Crystal & Space group & Case & Functional & Result & observed \\
\hline
YHf2Zr & Pmm2 & - & r2SCAN & mean density of states in a window of roughly ±0.2 eV centred on E$_F$ 0.768 states/eV per atom; mean Fermi speed 2.962 10⁵ m/s & - \\
CoSi & P2$_1$3, No. 198 & cell parameters taken from RhSi & PET-OMat-S (machine-learned potential) & Hill-averaged shear modulus G$_H$ 48.76 GPa; polycrystalline Young's modulus (Hill) 100.6 GPa; c$_{11}$ 72.77 GPa; c$_{12}$ 17.26 GPa; c$_{44}$ 71.09 GPa; ν$_H$ 0.031 & unstrained CoSi (P213): C11 345.3 GPa (single crystal, 300 K), C12 131.3 GPa (single crystal, 300 K), C44 115.9 GPa (single crystal, 300 K) \\